| crystal | space group | system | measured | theory | remark | result |
|---|---|---|---|---|---|---|
| tetragonal Ca4BiTe2Br | I4/mmm, tetragonal | - | - | DFT-LDA | - | theoretical band gap 0.75 eV |
| orthorhombic Mo | Ibam, orthorhombic | - | - | PBEsol+DMFT | - | largest persistent d-electron local moment in the paramagnet 0.129 μB; max. instantaneous d moment 1.779 μB; effective mass enhancement 1.124 |
| orthorhombic S | Cmcm, orthorhombic | - | - | r²SCAN+D3(BJ) | - | lowest ω_opt(Γ) (< 0 if imaginary) 63.52 cm⁻¹ |
| cubic AuCuSb | F-43m, cubic | - | - | GGA-PBEsol | - | DOS near EF (about ±0.2 eV) 0.329 states/eV per atom; average vF 9.593 10⁵ m/s |
| orthorhombic ordered GaSe0.5S0.5 | Pmn21, orthorhombic | - | GaSe0.5S0.5 (alloy, layered hexagonal, P63/mmc): highest zone-centre phonon = 340 cm⁻¹ (Raman spectroscopy) | r²SCAN | without LO-TO splitting | ω_max(Γ) 372 cm⁻¹ |
| Sc8Zr2ZnHg | I4/mmm | - | - | MACE-MPA-0 (machine-learned potential) | without LO-TO splitting | ω_max(Γ) 196 cm⁻¹ |
| hexagonal TiSe2 | P63mc, hexagonal | - | - | rVV10 | - | DOS near EF (about ±0.2 eV) 0.356 states/eV per atom |
| tetragonal FeCd2Ag | P4/mmm, tetragonal | +1% biaxial strain in the (001) plane | - | r²SCAN | doubtful: the differences between the cells may be largely numerical noise or rounding | lowest ω_opt(Γ) (< 0 if imaginary) 70.41 cm⁻¹ |
| orthorhombic NbMoRhAl5 | Pmm2, orthorhombic | - | - | GGA-PBEsol | - | lowest ω_opt(Γ) (< 0 if imaginary) 131.2 cm⁻¹; λ 0.748; mean free path of electrons at 300 K 2.562 nm |
| tetragonal FeS | P4/nmm, tetragonal | +1% uniaxial strain along [100] | - | DFT-LDA | - | lowest ω_opt(Γ) (< 0 if imaginary) 260.3 cm⁻¹ |
| tetragonal Zr4AgGa | I422, tetragonal | - | - | r²SCAN+SOC | - | DOS near EF (about ±0.2 eV) 1.036 states/eV per atom |
| orthorhombic VCrB | Ima2, orthorhombic | - | - | rMS-RPBEl | - | DOS near EF (about ±0.4 eV) 0.632 states/eV per atom |
| orthorhombic MoIr2Zn | Cmmm, orthorhombic | - | - | PBEsol+DMFT | - | largest persistent d-electron local moment in the paramagnet 0.088 μB; max. instantaneous d moment 1.752 μB; effective mass enhancement 1.042 |
| Sn5Ge3Si2 | R3m | - | - | SevenNet-0 (machine-learned potential) | - | enthalpy of formation 0.11 eV atom⁻¹ |
| tetragonal AuPd | I41/amd, tetragonal | on the lattice of AuCu | - | PET-MAD-S 1.6 (machine-learned potential) | without LO-TO splitting | ω_max(Γ) 217 cm⁻¹ |
| hexagonal close-packed Ti | - | +3% shear strain between [11-20] and [1-100] | - | MEAM (force field) | - | lowest ω_opt(Γ) (< 0 if imaginary) 171.4 cm⁻¹ |
| Cu3Au-type NbIr3 | - | +0.75% biaxial strain in the (001) plane | - | AM05 | - | DOS near EF (about ±0.2 eV) 0.406 states/eV per atom; average vF 5.958 10⁵ m/s; strain energy per atom 3.028 meV atom⁻¹; mean biaxial stress (tension positive) 4.499 GPa |
| orthorhombic ordered Si0.5Ge0.5 | Pmma, orthorhombic | at 3 GPa | - | GGA-PBEsol | - | theoretical Eg^dir 0.431 eV |
| monoclinic CsKCd2As2 | C2/m, monoclinic | - | - | PET-MAD-S 1.6 (machine-learned potential) | - | frequency of the highest optical mode at Γ in the computed cell 192.1 cm⁻¹ |
| TaSi3C4 | R3m | - | - | r²SCAN | - | mean atomic volume 11.3 A^3/atom |
| rhombohedral CaSc2TiO6 | R-3, rhombohedral | - | - | r²SCAN | doubtful | electron effective mass 3.60 m_0 |
| tetragonal CaLaRu2Sn2 | P4mm, tetragonal | +1.5% biaxial strain in the (001) plane | - | HSE12s | - | theoretical band gap 0.00 eV |
| RuPdAlGa | Pmmm | - | - | HSE | - | DOS near EF (about ±0.2 eV) 0.166 states/eV per atom; average vF 8.375 10⁵ m/s |
| B19 MoRh | - | - | - | PET-OMAD-S (machine-learned potential) | - | bulk modulus 248 GPa |
| monoclinic AgAuBi2O4 | C2/m, monoclinic | - | - | r²SCAN+D4 | - | enthalpy of formation -0.82 eV atom⁻¹ |
| BeNaAgSiSe4 | I-4 | -0.8% uniaxial strain along [110] | - | MACE-MPA-0+D3(BJ) (machine-learned potential) | - | mean atomic volume 21.8 A^3/atom |
| rhombohedral BaPd2Sn | R-3m, rhombohedral | - | - | GGA-PBEsol | - | enthalpy of formation -0.69 eV atom⁻¹ |
| monoclinic K2Li4LaAcAs4 | C2/m, monoclinic | +0.5% biaxial strain in the (001) plane | - | GGA-PBEsol | without LO-TO splitting | ω_max(Γ) 388 cm⁻¹ |
| monoclinic Cd3AsBr3 | Pm, monoclinic | - | - | r²SCAN | without LO-TO splitting | ω_max(Γ) 247 cm⁻¹ |
| rhombohedral ZnSc4P4S | R3m, rhombohedral | - | - | HSE | - | mass density 2.675 g/cc; average nearest-neighbor distance 2.485 Å; unit-cell edge length a 4.117 Å; c-axis lattice parameter 50.90 Å; average of the 4 shortest interatomic distances from the Sc site 2.545 Å |
| monoclinic SrAs2 | P21/m, monoclinic | - | - | MACE-MPA-0 (machine-learned potential) | - | VRH shear modulus G 21.78 GPa; isotropic Young's modulus in the Voigt–Reuss–Hill (VRH) scheme 55.60 GPa; Hill-averaged Poisson ratio 0.277; longitudinal sound velocity vl (polycrystalline) 3.737 km s⁻¹; S-wave velocity of the polycrystalline material 2.076 km s⁻¹; θD from the mean sound velocity 232.3 K |
| tetragonal Sr2Mn2OTe2F2 | I4/mmm, tetragonal | -1.5% uniaxial strain along [110] | - | HSE | - | lowest ω_opt(Γ) (< 0 if imaginary) 69.96 cm⁻¹ |